Compound & Space group & Case & Functional & Remark & Result & experimental value \\
\hline
TiTa & Cmmm & -1.5% uniaxial strain along [100] & MACE-MPA-0 (machine-learned potential) & - & strain energy 0.096 meV atom⁻¹; uniaxial stress σ (positive in tension) -0.163 GPa & - \\
indium aluminum nitride (In$_6$AlN$_7$) & C2/m, #12 & - & PBE & - & ρ$_{calc}$ 7.763 g/cc; mean nearest-neighbor separation 2.230 Å; length of lattice vector a 10.34 Å; lattice constant b 4.642 Å; cell parameter along the c axis 7.325 Å; conventional unit cell angle β 98.16 ° & - \\
O$_2$Si & C222$_1$, #20 & - & PBE0@PBE & - & computed minimum direct energy gap 8.296 eV & O2Si (P42/mnm): optical gap = 8.75 eV (single crystal, 290 K, optical absorption threshold) \\
scandium aluminum nitride (ScAl$_5$N$_6$) & C2/m, #12 & uniaxially strained by +1% along [010] & PBEsol & - & length of lattice vector a 5.045 Å; lattice constant b 8.861 Å; cell parameter along the c axis 5.042 Å; ρ$_{calc}$ 4.115 g/cc; mean nearest-neighbor separation 2.007 Å; minimum first-shell distance around Sc 2.142 Å & - \\
ordered Al$_{0.5}$In$_{0.5}$N & P4/mmm, #123 & using the ScInN$_2$ cell parameters & PBE & - & compression modulus 111 GPa & - \\
Mo3ReS4Te4 & Pm & +1.6% biaxial strain in the (001) plane & LDA & - & computed electronic band gap 0.00 eV & - \\
PtSe & P42/mmc & on the lattice of PtS & r2SCAN & - & mean nearest-neighbor separation 2.321 Å; ⟨d$_{NN}$⟩ (Se site, 4-fold coordination) 2.321 Å & - \\
ordered NiGe$_{0.5}$Si$_{0.5}$ & Pmc2$_1$, #26 & +3% biaxial strain parallel to (001), zero out-of-plane strain & PET-MAD-S 1.6 (machine-learned potential) & - & strain energy 19.94 meV atom⁻¹; average in-plane normal stress (+ tensile, − compressive) 7.858 GPa & - \\
As$_2$Ge$_2$Te$_5$ & P$\bar{3}$m1, #164 & under biaxial strain of +0.8% in the (0001) plane & LDA & - & strain energy 0.888 meV atom⁻¹; average in-plane normal stress (+ tensile, − compressive) 0.781 GPa & - \\
ordered SrZr$_{0.5}$Ti$_{0.5}$O$_3$ & I4/m, #87 & - & PBEsol & - & energy difference ΔE with respect to the P4/mmm phase -35.18 meV atom⁻¹ & - \\
bismuth niobium oxide (BiNbO$_4$) & Cmmm, #65 & - & r2SCAN & - & hole effective mass (harmonic mean over directions) 0.358 mₑ & - \\
gallium selenide (GaSe) & Fm$\bar{3}$m, #225 & - & LDA & - & compression modulus 75 GPa & GaSe (P-6m2): bulk modulus = 35.5 GPa (synchrotron X-ray diffraction in a diamond anvil cell) \\
scandium bismuth iron oxide (ScBi$_2$FeO$_6$) & R3, #146 & - & PBEsol & not the ground state & average volume per atom 12.9 Å³/atom & - \\
ordered TlBr$_{0.5}$Cl$_{0.5}$ & P4/mmm, #123 & - & optB88-vdW & doubtful & hole effective mass (harmonic mean over directions) 0.390 mₑ & - \\
intermetallic FeCoPtPd & Pmmm, #47 & - & LDA & - & computed electronic band gap 0.00 eV & - \\
ordered RuGe$_{0.5}$Si$_{0.5}$ & P2$_1$, #4 & 4.5 GPa & PBEsol & - & computed minimum direct energy gap 0.309 eV & RuGe0.5Si0.5 (alloy, P213) at ambient pressure: band gap = 0.2 eV (electrical transport) \\
Sr2Pd4As2SbP & P4mm & +2.4% biaxial strain in the (100) plane, other dimensions held & PBE & - & density of states N(E) averaged over approximately E$_F$ ± 0.2 eV 0.476 states/eV per atom; strain energy 13.13 meV atom⁻¹; average in-plane normal stress (+ tensile, − compressive) 3.982 GPa & - \\
cesium zirconium tin iodide (Cs$_4$ZrSnI$_{12}$) & R$\bar{3}$m, #166 & under biaxial strain of +2.25% in the (11$\bar{2}$0) plane & rev-vdW-DF2 & - & electron effective mass m* 0.48 mₑ & - \\
lanthanum aluminum oxide (LaAlO$_3$) & P3m1, #156 & - & HSE03 & - & computed electronic band gap 3.20 eV & LaAlO3 (R-3c): band gap = 5.6 eV (single crystal, optical measurement) \\
LiAgTaNbO6 & R3 & +1% uniaxial strain along [1-100] & PBEsol & - & cell parameter along the c axis 13.84 Å; ρ$_{calc}$ 7.031 g/cc; mean nearest-neighbor separation 1.977 Å; minimum first-shell distance around Li 2.169 Å; longest Li–X distance (X = first-shell neighbor) 2.269 Å; mean ε$_{trans}$ -0.290 % & - \\
MoSSe & P-6m2 & +1% biaxial strain in the (0001) plane & GW (G₀W₀@PBE) & doubtful & computed electronic band gap 0.86 eV & MoSSe (P3m1): band gap = 1.96 eV (film, 1 layer, 13 K, scanning tunnelling spectroscopy) \\
ordered NiGa$_{0.25}$Al$_{1.75}$ & R3m, #160 & - & MACE-MPA-0 (machine-learned potential) & without LO-TO splitting & ω$_{max}$(Γ) 299 cm-1 & - \\
rutile O$_2$Ti & P4$_2$/mnm, #136 & under biaxial strain of +3% in the (100) plane & PBE0 & - & computed minimum direct energy gap 4.098 eV & unstrained O2Ti (rutile, P42/mnm): smallest direct gap = 3.2 eV \\
AuInTe2 & P3m1 & - & PBEsol & doubtful & average band velocity magnitude at E$_F$ 3.324 10⁵ m/s & - \\